Calculated properties

We ran DFT (r2SCAN) on hexagonal intermetallic Ta2Ga in P6_3/mmc, #194 and found that its V/N is 16.8 Å3/atom.
We ran mBEEF on AlYO3 perovskite and found that its V/N is 10.2 Å3/atom. In experiments on AlYO3 (P63/mmc), the volume is 12.34 Å³/atom (diffraction).
We ran PBEsol+DMFT on trigonal intermetallic PdAuIn2 in P-3m1, #164 (+1.5% isotropic strain within the (0001) plane) and found that its theoretical bandgap energy is 0.00 eV.
When Ca2MgSe3 in Cc is calculated with r²SCANh, the theoretical bandgap energy is 4.01 eV.